We ran r2SCAN on BaCaTi$_2$O$_6$ (space group R3m, no. 160) and found that its magnetization M is 0.00 μB/atom.
When Bi$_2$CuO$_4$ (space group C2/c, no. 15) is calculated with r2SCAN+rVV10, the magnetization M is 0.00 μB/atom.
When EuMg$_2$Bi$_2$ (space group P-3m1, no. 164) is calculated with PBE, the magnetization M is 1.40 μB/atom. Measurements on it find a saturation moment per atom of 1.36 μB (trigonal CaAl2Si2-type, single crystal, 2 K, SQUID magnetometry).
We ran HSE06 on Na$_2$GeVO$_5$ (space group P4/nmm, no. 129) and found that its magnetization M is 0.00 μB/atom.
When CsSrAs (space group P4/nmm, no. 129) is calculated with r2SCAN+rVV10, the magnetization M is 0.00 μB/atom.
We ran r2SCAN on LiAg$_3$Bi$_2$O$_6$ (space group C2, no. 5) and found that its magnetization M is 0.00 μB/atom.
When LiMgN (space group P4$_2$/mmc, no. 131) is calculated with r2SCAN+rVV10, the magnetization M is 0.00 μB/atom.
When Ba$_2$CoTaSe$_6$ (space group P-3m1, no. 164) is calculated with r2SCAN, the magnetization M is 0.00 μB/atom.
We ran r2SCAN+rVV10 on CrP$_4$ (space group C2/c, no. 15) and found that its magnetization M is 0.00 μB/atom.
When Dy$_2$SiTe (space group Pm, no. 6) is calculated with r2SCAN (remark: 4f moments left out), the magnetization M is 0.00 μB/atom.
When HfW2O8 (space group P2/c) is calculated with r2SCANh, the magnetization M is 0.00 μB/atom.
When CaICl (space group P-3m1, no. 164) is calculated with r2SCAN+rVV10, the magnetization M is 0.00 μB/atom.
We ran r2SCAN on Sr2FeSnO6 (space group P4/mmm) (remark: the magnetic order is undecided) and found that its magnetization M is 0.00 μB/atom.
When AsI3 (space group C2/c) is calculated with r2SCAN+D4, the magnetization M is 0.00 μB/atom.
When Rb$_2$MgCrCl$_6$ (space group P4/mmm, no. 123) is calculated with r2SCAN+U+rVV10 (remark: the magnetic order is undecided), the magnetization M is 0.40 μB/atom.
We ran r2SCAN on Li$_8$CrO$_6$ (space group P6$_3$cm, no. 185) (remark: the magnetic order is undecided) and found that its magnetization M is 0.00 μB/atom.
When MgNiCo$_2$O$_4$ (space group C2/m, no. 12) is calculated with r2SCAN+U, the magnetization M is 0.50 μB/atom.
When La$_6$Ge$_3$I$_5$ (space group C2/m, no. 12) is calculated with PBE, the magnetization M is 0.00 μB/atom.
When Nb$_3$TeI$_7$ (space group P6$_3$mc, no. 186) is calculated with r2SCAN+rVV10, the magnetization M is 0.00 μB/atom.
When C3NI (space group P21/m) is calculated with r2SCAN+rVV10, the magnetization M is 0.00 μB/atom.
We ran PBE on Tm$_2$Sc$_3$S$_5$ (space group R-3m, no. 166) (remark: 4f moments left out) and found that its magnetization M is 0.00 μB/atom.
When Sr$_3$CoFeO$_7$ (space group I4mm, no. 107) is calculated with r2SCAN+U (remark: the magnetic order is undecided), the magnetization M is 0.58 μB/atom.
When AgTi$_6$S$_{12}$ (space group C2/m, no. 12) is calculated with r2SCAN, the magnetization M is 0.00 μB/atom.
When RbAu2PS4 (space group I222) is calculated with r2SCAN, the magnetization M is 0.00 μB/atom.